Simulation summary

[PBEsol+DMFT] Al1 Ga2 Mn3 [#65], [010], [001] shear strain component = +4.5%: theoretical band gap = 0.00 eV
[HSE06 hybrid DFT] Ba4 Br1 I4 P1 [#12], -0.8% isotropic strain within the (100) plane: theoretical band gap = 2.35 eV
[r²SCAN+rVV10] Br4 Cs1 In1 Rb2 [#10], +1.2% strain applied along the [010] axis: theoretical band gap = 3.44 eV
[HSE06 hybrid DFT] LaBi2O4Br [P4/mmm]: theoretical band gap = 2.08 eV
[HSE06 hybrid DFT] WF3 (tungsten(III) fluoride) [#12], under biaxial strain of +2.4% in the (001) plane, other dimensions fixed: theoretical band gap = 1.11 eV
[HISS] Al3 Cu1 [#13]: theoretical band gap = 0.00 eV
[HSE06 hybrid DFT] Ga3PSb2 [P3m1], +1.5% shear strain between [0001] and [11-20]: theoretical band gap = 0.00 eV
[HSE06 hybrid DFT] Mo1 O4 Sn1 [#109] (remark: not the ground state; doubtful): theoretical band gap = 0.62 eV
[HSE12] Al3 Ga1 O4 [#1], [001] axis strained by +2.4%, remaining dimensions unchanged: theoretical band gap = 3.66 eV
[GGA-PBEsol] ThOsH6 [R-3m]: theoretical band gap = 1.98 eV
[r2SCAN meta-GGA] trigonal silver(I) dicyanamide [#152]: theoretical band gap = 3.69 eV
[HSE06 hybrid DFT] TiMoTe4 [Pmmn], on the lattice of ZrMoTe4: theoretical band gap = 0.00 eV
[HSE06 hybrid DFT] Rh1 Sn1 V1 [#216]: theoretical band gap = 1.34 eV
[rev-vdW-DF2] Al5 N2 P3 [#160], [11-20] axis strained by -2.4%, remaining dimensions unchanged: theoretical band gap = 0.00 eV
[DD-r²SCANH] Sc4GaAl3N8 [R3m], on the lattice of Sc4InAl3N8: theoretical band gap = 1.44 eV
[r²SCAN0] InAlO3 [R3m], -2.4% biaxial strain in the (11-20) plane: theoretical band gap = 5.15 eV
[DSH] fluorite-type strontium dichloride [#225]: theoretical band gap = 8.32 eV; vs experimental value: band gap = 7.5 eV
[rVV10] Pb1 S2 Sn1 [#11]: theoretical band gap = 0.88 eV; vs experimental value: Pb1 S2 Sn1 (Pnma): optical gap = 1.05 eV
[r2SCAN meta-GGA] Cl6 Cs1 Mo1 Na1 [#149], +2.4% isotropic strain within the (0001) plane: theoretical band gap = 0.28 eV
[HSE06+D3] S (elemental sulfur) [#20], under biaxial strain of +1.5% in the (001) plane, other dimensions fixed: theoretical band gap = 2.95 eV; vs experimental value: unstrained S (native sulfur, Fddd): band gap = 2.6 eV (approximate)
[r²SCAN+D3(BJ)] Al1 As1 In4 P4 [#44], -1.5% isotropic strain within the (010) plane: theoretical band gap = 1.30 eV
[GGA-PBEsol] ScZr3C [Pm-3m]: theoretical band gap = 0.00 eV
[r²SCAN+SOC] Mo4 Nb1 Ti1 [#164]: theoretical band gap = 0.00 eV
[r2SCAN meta-GGA] InGaN2 [P3m1]: theoretical band gap = 0.66 eV; vs experimental value: In0.5Ga0.5N (alloy, wurtzite, P63mc): band gap = 1.75 eV (film, 295 K, optical absorption)
[HSE06 hybrid DFT] Br3 Cl1 Ge1 Rb2 [#71]: theoretical band gap = 1.83 eV
[r²SCAN+D4] Ga1 K1 Si1 [#187]: theoretical band gap = 0.32 eV
[GGA-PBEsol] Be1 Cd3 Te4 [#8]: theoretical band gap = 1.02 eV
[r2SCAN meta-GGA] Ca1 Pt2 Sc1 [#38]: theoretical band gap = 0.00 eV
[r²SCAN+D3(BJ)] Ca1 N2 Ta1 [#166]: theoretical band gap = 0.00 eV
[PBE0] Bi2O2Se (bismuth oxyselenide) [#139]: theoretical band gap = 1.81 eV
[GGA-PBEsol] LuCo2BGe [I4mm]: theoretical band gap = 0.00 eV
[mBEEF] Ba3 Nb2 O9 Sr1 [#164], [11-20] axis strained by +3%, remaining dimensions unchanged: theoretical band gap = 3.35 eV